sodium oxide NaO₂ (P2₁/c, #14) by PBE => formation enthalpy -0.77 eV atom⁻¹; vs measured: NaO2 (cubic, Fm-3m): formation enthalpy -0.9007 eV/atom (298 K)
FeOF (Pca2₁, #29) by r2SCAN+rVV10 => volume per atom 10.6 Å^3/atom
tantalum tungsten nickel selenide Ta₂WNiSe (P4/nmm, #129) by r2SCAN+rVV10 => formation enthalpy -0.33 eV atom⁻¹
strontium vanadium tungsten oxide Sr₂VWO₆ (I4/m, #87) by r2SCAN+rVV10 => magnetic moment per atom 0.00 μB per atom
TlCr2SbO6 (R-3) by r2SCAN+rVV10 => D_calc 5.65 g cm⁻³, energy relative to the most stable decomposition products 68 meV atom⁻¹, crystal binding energy relative to isolated atoms 4.86 eV atom⁻¹
CoFeO(AsO4) (C2/c) by HSE06 => formation enthalpy -1.51 eV atom⁻¹
Y2O3 (Pmma) by r2SCAN => calculated E_gap 3.25 eV; vs measured: Y2O3 (bixbyite, Ia-3): band gap 5.5 eV
Mg₃SbAs (P6₃mc, #186) by HSE06+D3 => magnetic moment per atom 0.00 μB per atom
AuCN (P6mm, #183) by r2SCAN => D_calc 7.11 g cm⁻³, energy relative to the most stable decomposition products 359 meV atom⁻¹, crystal binding energy relative to isolated atoms 4.92 eV atom⁻¹; vs measured: density 7.2 g/cm³ (hexagonal, 298 K)
Gd5NiPb3 (P63/mcm) by r2SCAN => formation enthalpy -0.62 eV atom⁻¹
rubidium niobium vanadium bromide Rb₂NbVBr₆ (P6̄m2, #187) by r2SCAN+U+rVV10 => D_calc 4.41 g cm⁻³
samarium molybdenum oxide SmMoO₃ (Pnma, #62) by r2SCAN (remark: 4f moments left out) => magnetic moment per atom 0.00 μB per atom